cubic Laves phase NdIr2: theory against experiment

### Formation energy
| source | value | notes |
|---|---|---|
| revPBE+D3 | -0.646 eV/atom | calculated |
| r2SCAN0 | -0.884 eV/atom | calculated |
| optB88-vdW | -0.771 eV/atom | calculated |
| RPA, on the r2SCAN structure | -0.74 eV/atom | calculated |
| HSE06 | -0.777 eV/atom | calculated |
| vdW-DF3-opt2 | -0.72 eV/atom | calculated |
| BEEF-vdW | -0.715 eV/atom | calculated |
| PBEsol | -0.675 eV/atom | calculated |
| PBE0 | -0.803 eV/atom | calculated |
| PBE | -0.683 eV/atom | calculated |
| LDA | -0.685 eV/atom | calculated |
| r2SCAN | -0.775 eV/atom | calculated |
| MACE-MPA-0 (machine-learned potential) | -0.695 eV/atom | calculated |
| r2SCAN+D3 | -0.773 eV/atom | calculated |
| lab | -202.8 kJ/mol, or -0.7006 eV/atom | formation enthalpy, powder, direct synthesis calorimetry |
| lab | -203 kJ/mol, or -0.701 eV per atom | formation enthalpy, give or take 0.016, by direct synthesis calorimetry |

### Lattice constant a
| source | value | notes |
|---|---|---|
| PBE0 | 7.624 Å | calculated |
| revPBE+D3 | 7.591 Å | calculated |
| r2SCAN+D3 | 7.616 Å | calculated |
| BLYP | 7.823 Å | calculated |
| PBEsol | 7.535 Å | calculated |
| PBE+D3 | 7.62 Å | calculated |
| LDA | 7.547 Å | calculated |
| optB88-vdW | 7.694 Å | calculated |
| r2SCAN | 7.645 Å | calculated |
| B3LYP | 7.74 Å | calculated |
| rVV10 | 7.771 Å | calculated |
| HSE06 | 7.619 Å | calculated |
| PBE | 7.687 Å | calculated |
| rev-vdW-DF2 | 7.648 Å | calculated |
| lab | 7.605 Å | C15 Cu2Mg type |

### Net moment
| source | value | notes |
|---|---|---|
| r2SCAN | 1.005 μB/atom | calculated |
| LDA | 0.996 μB/atom | calculated |
| PBEsol+SOC | 0.984 μB/atom | calculated |
| AM05+U | 1.068 μB/atom | calculated |
| PBEsol | 0.985 μB/atom | calculated |
| HSE06 | 1.048 μB/atom | calculated |
| LDA+U | 1.095 μB/atom | calculated |
| rMS-RPBEl | 1.001 μB/atom | calculated |
| MS-B86bl | 1.002 μB/atom | calculated |
| lab | 0.49 μB | saturation moment per atom, cubic Laves |

### Volume
| source | value | notes |
|---|---|---|
| MACE-MPA-0 (machine-learned potential) | 19.02 Å³/atom | calculated |
| MACE-MPA-0 (a learned potential that was trained on PBE), at its own relaxed structure and not DFT's | 19.02 Å³/atom | calculated |
| LDA | 17.91 Å³/atom | calculated |
| MS-B86bl | 18.02 Å³/atom | calculated |
| r2SCAN-L | 18.96 Å³/atom | calculated |
| PBE | 18.96 Å³/atom | calculated |
| PBE+D3 | 18.43 Å³/atom | calculated |
| MS2 | 18.13 Å³/atom | calculated |
| PBEsol | 18.23 Å³/atom | calculated |
| HSE06 | 18.36 Å³/atom | calculated |
| PBE0 | 18.46 Å³/atom | calculated |
| r2SCAN | 18.64 Å³/atom | calculated |
| vdW-DF-cx | 18.35 Å³/atom | calculated |
| r2SCAN0 | 18.3 Å³/atom | calculated |
| lab | 18.33 Å³/atom | diffraction |